First-principles data

| Compound | Symmetry | Case | observed | Functional | Remark | Result |
|---|---|---|---|---|---|---|
| Ni2Si3 | P6_3/mmc | - | - | DFT (r2SCAN) | - | enthalpy of formation -0.4 eV atom⁻¹ |
| HfCuSi2 | P4/nmm | - | - | DFT (r2SCAN) | - | elastic shear modulus 94 GPa; E 231 GPa |
| CdI2-type SiS2 | P-3m1 | - | SiS2 (bulk chain structure of edge-sharing tetrahedra, Ibam): highest zone-centre phonon = 630 cm⁻¹ (Raman) | HSE06+D3 | without LO-TO splitting | top zone-centre optical mode 600 cm⁻¹ |
| Sc3SbSe2 | C2/c | - | - | r²SCAN, from the optical spectrum | - | free-carrier plasma energy 3.93 eV |
| Ga2Si4O11 | P1 | - | - | r²SCAN+rVV10 | - | calculated density 3.19 g cm⁻³; energy above the convex hull of competing phases 73 meV per atom; atomization energy per atom 6.05 eV atom⁻¹ |
| KScGe2O6 | C2/c | - | - | DFT (r2SCAN) | - | electronic contribution to the dielectric constant from r2SCAN 3.29 |
| TaB | Cmcm | - | - | the Boltzmann equation for a metal (r²SCAN, scaled by Ziman's formula, with PBEsol's spin-orbit correction) | - | phonon-limited resistivity at 77 K from the Ziman formula (r2SCAN, including any spin-orbit correction) 1.11 micro-ohm cm |
| InZr3N2 | P6_3/mmc | - | - | anisotropic Eliashberg theory in PBEsol | - | Tc obtained by solving the anisotropic Eliashberg equations 7.2 K |
| GeSi2O6 | C2/c | - | - | hybrid DFT (HSE06) | - | calculated Eg 6.7 eV |
| NiRuF6 | R-3 | - | - | r²SCAN+DMFT at 600 K with no U on the anions | - | photon energy at which an insulator's DMFT absorption coefficient reaches 5 μm⁻¹ 3.3 eV; DMFT-calculated solar absorptivity at a film thickness of 200 nm 20.9 %; α(633 nm) from DMFT 0.9 per μm; reflectivity at 633 nm (DMFT) 8 % |
| LaHfSbO6(10-11) | P312 | - | - | DFT (r2SCAN) | - | E_surf 1.1 J/m² |
| TbNi3CuB | P6/mmm | - | - | DFT (r2SCAN) | - | lowest principal value of ρe-ph at room temperature from the r2SCAN functional 11.71 micro-ohm cm |
| BaPd3Ge | Imma | - | - | isotropic Eliashberg theory in r²SCAN | - | superconducting Tc within the isotropic approximation to Eliashberg theory 0.3 K |
| gamma-FeO(OH) | Cmc2_1 | - | - | r²SCAN+U with the gap of HSE06, with independent particles | - | k_film(248 nm) 0.76; film RI at 248 nm 2.49 |
| Sb4Te3 | R-3m | - | - | DFT (LDA) | - | enthalpy of formation -0.1 eV atom⁻¹ |
| LuAuO2 | P6_3/mmc | - | - | DFT (r2SCAN) | - | elastic shear modulus 32 GPa; E 88 GPa |
| stannite-type CuZn2GaSe4 | - | - | - | a thermal average over PBEsol's bands (fitted to HSE06's) | - | conduction-band conductivity mass m*σ based on HSE06 band energies 0.136 m₀ |
| Zn2Sn2AsP3 | C2 | - | - | hybrid DFT (HSE06) | - | calculated lowest direct bandgap 1.40 eV |
| SrZrO3 | Pnma | (101) surface | - | r²SCAN+rVV10 | - | E_surf 1.4 J/m² |
| InMoO4 | Cmmm | - | - | r²SCAN+U | the magnetic order is undecided | largest atomic magnetic moment 0.56 Bohr magnetons; spontaneous magnetization 0.16 T; energy change from FM to the most stable non-FM ordering 0.0 meV per magnetic atom |
| AgTaWO6 | R3 | - | - | r²SCAN+rVV10 | - | elastic shear modulus 31 GPa; E 86 GPa |
| Ca2V3O8 | C2/m | - | - | r²SCAN+DMFT at 600 K with no U on the anions, paramagnetic, at long wavelengths | - | DMFT refractive index n in the long-wavelength limit 2.52 |
| Bi3ScSe6(001) | P2_1/m | - | - | r²SCAN+rVV10 | - | E_surf 0.4 J/m² |
| Ga8GeO14 | Pmc2_1 | - | - | DFT (r2SCAN) | - | calculated Kane energy EP of the lowest direct interband transition 0.05 eV |